DFT results

1. HfMoSi (P-62m): PBEsol frequency of the lowest Γ-point optical mode (negative values denote imaginary frequencies) 77.92 cm-1
2. Al6Pd4NbHf5 (Amm2, orthorhombic): r2SCAN+SOC (remark: doubtful: it includes the strain energy of another functional's geometry) mixing enthalpy with respect to P-62m Hf3Pd2Al3 and P-62m Nb3Pd2Al3 5.132 meV/atom
3. (100) Nb2HfN surface (P4/nmm, tetragonal), 9.7 Å film: PET-OMat-S (machine-learned potential) surface energy 2.08 J/m²
4. W2Nb2Se7Te (P1, triclinic), sulfur dopant on a selenium site (SSe) (site 3 of 7), 1 in 14: r2SCAN+D3(BJ) N(E) within ~0.4 eV of E_F 0.462 states/eV per atom
5. Cu6Ni (P-1, triclinic): PBEsol atomic volume 11.1 A^3/atom
6. Ir3Zn (I4/mmm), Ga substituting for Zn, 1 in 8: r2SCAN+SOC substitutional energy -0.33 eV
7. (11-20) PdIr2Fe surface (R-3m, rhombohedral), 5.4 Å film: HSE06 (remark: doubtful: it includes the strain energy of another functional's geometry) surface energy 2.48 J/m²
8. PbCs2Te2 (C2/c, monoclinic), iodine dopant on a tellurium site (ITe), 1 in 12: r2SCAN calculated max. energy gap near E_F 0.678 eV, calculated HOMO-LUMO energy gap ΔE_HL 0.678 eV
9. In2Rh3Hf (Cmmm, orthorhombic): BLYP (remark: doubtful: it includes the strain energy of another functional's geometry) enthalpy of formation -0.54 eV per atom
10. Ga2In3P4As (Cm, monoclinic), mercury dopant on a gallium site (HgGa) (site 2 of 2), 1 in 6: PBEsol calculated max. energy gap near E_F 0.542 eV, calculated HOMO-LUMO energy gap ΔE_HL 0.000 eV
11. Sr3In3SnGe2H3 (R3): AM05 electron band mass 0.21 mₑ
12. YLi2O6I (R-3, rhombohedral): HSE06 calculated minimum direct band gap 5.263 eV
13. AlW2V3 (P4/mmm, tetragonal), germanium dopant on an aluminum site (Ge_Al), 1 in 4: HSE06 (remark: doubtful: the average over energy may be far from the value at the Fermi level itself, and can even change the other way) N(E) within ~0.4 eV of E_F 0.521 states/eV per atom
14. MgPbSnSe3 (P3m1), Ga substituting for Sn, 1 in 4: HSE06 (remark: doubtful: the moment doesn't fit the electron count, so bands are partly filled on this k-mesh) calculated HOMO-LUMO energy gap ΔE_HL 0.000 eV, net μ_spin per cell 0.750 Bohr magnetons, largest on-site spin moment 0.193 Bohr magnetons
15. Sr2PtZn (P21/m), (010) surface, 6.6 Å film: HSE06 (remark: doubtful: it includes the strain energy of another functional's geometry) surface energy 0.62 J/m²
16. (10-10) MnBa3Sb2O6 surface (P-3m1, trigonal), 10.0 Å film: r2SCAN ionization potential (IP) 3.13 eV
17. Al7As4Sb3 (Cm), neutral As-on-Sb antisite (site 3 of 3), 28-atom cell: B1WC calculated max. energy gap near E_F 1.484 eV, calculated HOMO-LUMO energy gap ΔE_HL 1.484 eV; vs measured: Al7As4Sb3 (alloy, F-43m): band gap = 1.64 eV (film, photocurrent spectrum)
18. (100) MnCr2V surface (I4/mmm, tetragonal), 6.0 Å film: PBEsol (remark: doubtful) work function Φ 4.93 eV
19. Ni8Pt3Fe (P2/m, monoclinic), neutral iron-on-platinum antisite (FePt) (next to 2 Fe and 10 Ni), 24-atom cell: AM05 N(E) within ~0.4 eV of E_F 1.295 states/eV per atom, spin polarization P close to the Fermi level -50.89 %, net μ_spin per cell 20.95 Bohr magnetons, largest on-site spin moment 2.889 Bohr magnetons
20. Pd3Fe (C2/m, monoclinic), cadmium dopant on a palladium site (CdPd) (site 3 of 3), 1 in 24: AM05 (remark: doubtful: it includes the strain energy of another functional's geometry) substitutional energy -0.25 eV
21. In7GaGeP7 (P1), middle pair: r2SCAN lattice constant a 8.247 Å, lattice constant b 8.302 Å, c 13.90 Å, minimum distance between the two germanium atoms 5.663 Å
22. Ga6P5Sb (Cm), (010) surface, 11.7 Å film: HISS E_vac − E_CBM 4.06 eV
23. Cr5S8 (C2/m, monoclinic): r2SCAN (remark: not the ground state) largest on-site spin moment 2.863 Bohr magnetons
24. TaO2 (P21/c), (010) surface, 9.6 Å film: PBEsol E_vac − E_CBM 4.06 eV